DFT results

Task: estimate the DFT-PBE result for cubic Ag3Pt in Pm-3m, #221.
Answer: bulk modulus 122 GPa

Q: What does DFT (LDA) give for hexagonal LiNbO2 in P63/mmc, #194 (uniaxial strain ∥ [0001]: -1.2%)?
A: The computed band gap is 1.63 eV.

Q: What does CHGNet 0.3.0 (machine-learned potential) give for orthorhombic NbMoO5 in Amm2, #38 (-1.5% (001) biaxial strain)?
A: The volume is 13.9 Å³ per atom.

Task: estimate the vdW-DF-C09 result for cubic perovskite BaMoO3 in Pm-3m (+2% biaxial strain in the (110) plane).
Answer: energy relative to the unstrained cell 10.75 meV/atom and mean in-plane stress, positive in tension 6.463 GPa

Task: estimate the DFT-PBEsol result for MoCrAs4 in P2.
Answer: formation energy -0.06 eV per atom

Task: estimate the rev-vdW-DF2 result for orthorhombic Sn6S5Se in Amm2, #38 (-3% (001) biaxial strain).
Answer: longest distance from Sn to its first shell of neighbours 2.912 Å and strain normal to the (001) plane 1.727 %

Q: What does PBE+D4 give for AgCuCl2 in P3m1 (at 2 GPa)?
A: The volume is 21.0 Å³ per atom.

Q: What does MACE-MPA-0 (machine-learned potential) give for monoclinic ordered Si0.5Ge0.5O2 in P21, #4?
A: The formation energy is -2.37 eV per atom.

Q: What does r²SCAN+rVV10 give for monoclinic SnCl4 in P2/c, #13 (in the ZrCl4 lattice)?
A: The electron effective mass is 0.83 electron masses.

Task: estimate the DFT-PBE result for rhombohedral Pb2SnHfO6 in R3m, #160 (uniaxially strained by -4.5% along [11-20], zero transverse strain).
Answer: hole mass (harmonic mean over directions) 0.796 m_e, energy relative to the unstrained cell 23.97 meV/atom and uniaxial stress, positive in tension -11.94 GPa

Task: estimate the DFT-r2SCAN result for GeSi4C4Sn in P3m1 (+1% biaxial strain in the (10-10) plane).
Answer: lattice constant c 14.01 Å, density 4.360 g/cm³, mean distance to the nearest neighbour 1.946 Å, shortest distance from C to its first shell of neighbours 1.869 Å, longest distance from C to its first shell of neighbours 2.103 Å and strain normal to the (10-10) plane -0.545 %

Q: What does DFT-HSE06 give for Cs2TiCl3Br3 in R3m (at 3 GPa)?
A: The computed band gap is 2.60 eV.

Experimentally, AgCuS (room-temperature orthorhombic (beta), Cmc21) has a band gap of 1.25 eV (powder, 300 K, diffuse reflectance).
Task: estimate the DFT-PBEsol result for orthorhombic AgCuS in Cmcm, #63 (remark: doubtful: the gap is so narrow that the bands may be crossed or inverted).
Answer: computed band gap 0.08 eV

Q: What does CHGNet 0.3.0 (machine-learned potential) give for LaHg2 in P6/mmm (remark: without LO-TO splitting)?
A: The highest zone-center phonon is 78 cm⁻¹.

Task: estimate the DFT-PBE result for monoclinic ordered PtNiSi0.5Ge1.5 in Pm, #6.
Answer: formation energy -0.41 eV per atom

Task: estimate the DFT-r2SCAN result for rhombohedral FeCoNi2 in R-3m, #166 (-1.5% equibiaxial strain in (0001), other strain components zero).
Answer: magnetic moment 1.46 μB per atom

Q: What does PET-OMat-S (machine-learned potential) give for tetragonal Fe8Co7Ni in P4/mmm, #123 (-1% (001) biaxial strain)?
A: The volume is 11.4 Å³ per atom.

Q: What does DFT-r2SCAN give for tetragonal SnZrO3 in P4mm, #99?
A: The volume is 14.5 Å³ per atom.

Task: estimate the DFT-PBEsol result for orthorhombic TaWGeSi3 in Amm2, #38.
Answer: density of states within about 0.2 eV of the Fermi level 0.245 states/eV per atom

Q: What does DFT-PBE give for trigonal ordered Ge0.75Si0.25 in P3m1, #156 (remark: doubtful: it includes the strain energy of another functional's geometry)?
A: The formation energy is 0.05 eV per atom.

Task: estimate the DFT-PBEsol result for monoclinic Mg2Cd3Sn3O8 in C2, #5.
Answer: volume 14.7 Å³ per atom

In the lab, unstrained GaAs (sphalerite, F-43m) shows a band gap of 1.43 eV (at Γ).
Task: estimate the GW (G₀W₀@LDA) result for ZB GaAs (uniaxial strain ∥ [001]: -2%) (remark: doubtful: a single step from semilocal orbitals may not be sound here).
Answer: computed smallest direct gap 0.414 eV

Q: What does LDA (VWN) give for α-NaCoO2 (under 5 GPa)?
A: The hole mass (harmonic mean over directions) is 3.410 m_e.

Q: What does DFT-PBE give for cubic As in Pm-3m, #221 (remark: doubtful)?
A: The density of states within about 0.2 eV of the Fermi level is 0.427 states/eV per atom.